Computed values

We ran r²SCAN+rVV10 on Cs2PdS2 (Immm) and found that its formation energy is -1.09 eV per atom.
We ran r²SCAN+rVV10 with independent particles and HSE06's gap, where absorption reaches 1 per μm on CuInBr$_{4}$ (P$\bar{4}$2c) and found that its photon energy at which absorption reaches 1 per μm is 2.62 eV.
We ran r²SCAN on Ga$_{2}$GeO$_{5}$ (P$\bar{1}$) and found that its density is 5.74 g/cm³, its energy above competing phases is 12 meV/atom and its cohesive energy is 4.94 eV/atom. When Ga2GeO5 (Pnnm) is measured, the density is 4.98 g/cm³.
When cuprous phosphide (Cu$_{3}$P) (P6$_{3}$/mmc) is calculated with r²SCAN, the calculated band gap is 0.00 eV.
We ran r²SCAN on ZrVO$_{3}$(PO$_{4}$) (C2/m) (remark: without LO-TO splitting) and found that its highest zone-center phonon frequency is 1190 cm⁻¹.
We ran r²SCAN+D4, averaged at 300 K on WO3 (Cmcm) and found that its mean hole mass is 1.74 mₑ.
We ran r²SCAN on SrReCdH$_{7}$ (Imm2) and found that its volume is 11.2 Å³ per atom.
When Mg3Pt3Sn2Ge (Imm2) is calculated with r²SCAN, the share of sunlight that a flat surface absorbs is 24 %, the plasmonic quality −ε1/ε2 at 532 nm is 2.22, the reflectance at 532 nm is 75 %, the transmittance of daylight through a film 10 nm thick is 59 %, the contrast of the reflectance between polarisations at 532 nm is 1 points and the ratio of the second-greatest to the greatest of the three principal plasma energies is 0.93.
We ran r²SCAN, with faces that a learned potential relaxed and DFT didn't on MgCuSn (F-43m) and found that its formation energy of a 5 nm particle, from slabs that a learned potential relaxed and DFT didn't is -0.018 eV per atom.
We ran r²SCAN on PtSiS (Pbca) and found that its net magnetic moment is 0.00 μB per atom.
When Y$_{2}$HgZn$_{3}$ (P6/mmm) is calculated with GGA-PBE, the volume is 21.4 Å³ per atom.
We ran r²SCAN on YbIrH$_{3}$ (Pm$\bar{3}$m) and found that its formation energy is -0.57 eV per atom.
We ran r²SCAN on praseodymium stannate (Pr$_{2}$Sn$_{2}$O$_{7}$) (Fd$\bar{3}$m) and found that its density is 6.91 g/cm³ and its energy above competing phases is -127 meV/atom.
We ran GGA-PBEsol on BaCu2As2 (P-3m1) and found that its calculated band gap is 0.00 eV.
We ran r²SCAN on KMoAsO6 (P312) and found that its volume is 14.6 Å³ per atom. Measurements on KMoAsO6 (Pnma) find a volume of 13.70 Å³/atom (293 K, diffraction).
We ran r²SCAN on CaAg5P (P4/nmm) and found that its density is 7.76 g/cm³, its energy above competing phases is 41 meV/atom, its cohesive energy is 3.17 eV/atom and its states at Fermi level is 0.23 per eV per atom.
When Cs$_{3}$Au$_{3}$Sb$_{2}$ (R$\bar{3}$m) is calculated with r²SCAN+rVV10, the change of the mean refractive index with pressure is 68.02 10⁻³ per GPa, the largest stress-optic coefficient is 13.6 per TPa, the largest acousto-optic figure of merit for longitudinal sound is 188.35 10⁻¹⁵ s³/kg and the largest Brillouin figure n⁷p²/ρv is 1764.1 10⁻⁹ m² s/kg.
When KRh2Ge2 (I4/mmm) is calculated with GGA-PBEsol, the density is 6.73 g/cm³ and the states at Fermi level is 0.37 per eV per atom.
When Cs$_{2}$TeF$_{6}$ (Fm$\bar{3}$m) is calculated with r²SCAN+rVV10, the volume is 21.2 Å³ per atom.
We ran r²SCAN, averaged at 300 K on BPS4 (I222) and found that its mean hole mass is 1.61 mₑ.
When CdSbSe2I (C2/m) is calculated with r²SCAN, the net magnetic moment is 0.00 μB per atom.
We ran r²SCAN on LiAuAs$_{2}$I$_{8}$ (C2) and found that its calculated band gap is 1.54 eV.
We ran r²SCAN on Sr$_{2}$ZnAlGe$_{2}$ (P$\bar{6}$m2) and found that its net magnetic moment is 0.00 μB per atom.
We ran r²SCAN on NaLi5Sn2 (I41/amd) and found that its net magnetic moment is 0.00 μB per atom.